DFT results

Formula	Space group	System	Theory	Result	measured
BiInMg14	P4/mmm	-	r2SCAN meta-GGA	a-axis lattice constant 6.347 angstrom; length of lattice vector c 9.114 angstrom	-
PtRh2MgB	P4/mmm	Ga_B center, substituted fraction x = 1/8	r2SCAN meta-GGA	a-axis lattice constant 4.110 angstrom; length of lattice vector c 4.109 angstrom; volumetric strain based on volume per atom 0.862 %	-
CuCo3LaC	P6/mmm	P_C center, substituted fraction x = 1/6	r2SCAN meta-GGA	a-axis lattice constant 5.152 angstrom; length of lattice vector c 6.716 angstrom; average bond length at the dopant site (6 nearest neighbors) 2.110 angstrom; volumetric strain based on volume per atom 2.703 %	-
Al3Zn4CuLa2	P-4m2	Cd_Al center (4-fold site), with 6.67% cadmium	r2SCAN meta-GGA	a-axis lattice constant 4.351 angstrom; length of lattice vector c 10.40 angstrom; average bond length at the dopant site (4 nearest neighbors) 2.606 angstrom; volumetric strain based on volume per atom 0.620 %	-
SrSnS2	Pmc21	Br substituting for S (next to 4 Sn and 2 Sr), 1 in 16	GGA-PBEsol	a-axis lattice constant 4.190 angstrom; b lattice parameter 4.184 angstrom; length of lattice vector c 11.86 angstrom; average bond length at the dopant site (6 nearest neighbors) 3.150 angstrom; volumetric strain based on volume per atom 1.389 %	-
hexagonal TiB2	-	Se_B center, substituted fraction x = 1/16	r2SCAN meta-GGA	a-axis lattice constant 3.092 angstrom; length of lattice vector c 3.280 angstrom; average bond length at the dopant site (3 nearest neighbors) 1.995 angstrom; volumetric strain based on volume per atom 5.986 %	-
ZnAg2SiO4	Pc	Ru_Ag center (site 2 of 2), with 25% ruthenium	r2SCAN meta-GGA	a-axis lattice constant 5.370 angstrom; b lattice parameter 5.870 angstrom; length of lattice vector c 7.999 angstrom; average bond length at the dopant site (4 nearest neighbors) 2.201 angstrom; volumetric strain based on volume per atom -2.252 %	-
HfRaO3	Pm-3m	Sr_Ra center, substituted fraction x = 1/8	r2SCAN meta-GGA	a-axis lattice constant 4.193 angstrom; average bond length at the dopant site (12 nearest neighbors) 2.923 angstrom; volumetric strain based on volume per atom -0.900 %	-
InCu	C2/m	-	r2SCAN meta-GGA	a-axis lattice constant 12.72 angstrom; b lattice parameter 4.437 angstrom; length of lattice vector c 7.385 angstrom	-
Cd4STe3	Amm2	Bi substituting for Te (site 2 of 2), 1 in 12	r2SCAN meta-GGA	a-axis lattice constant 4.453 angstrom; b lattice parameter 9.097 angstrom; length of lattice vector c 12.90 angstrom; average bond length at the dopant site (4 nearest neighbors) 2.831 angstrom; volumetric strain based on volume per atom 0.208 %	-
purple gold (Al2Au)	-	-	r2SCAN meta-GGA	a-axis lattice constant 6.010 angstrom; crystal density 7.676 g/cm^3; average nearest-neighbor distance 2.603 angstrom; minimum interatomic distance 2.603 angstrom	a = 5.999 Å (XRD), density = 7.71 g/cm³ (fcc, X-ray density from lattice constant)
Ra2AsI	R-3m	-	r2SCAN meta-GGA	a-axis lattice constant 4.982 angstrom; length of lattice vector c 25.79 angstrom	-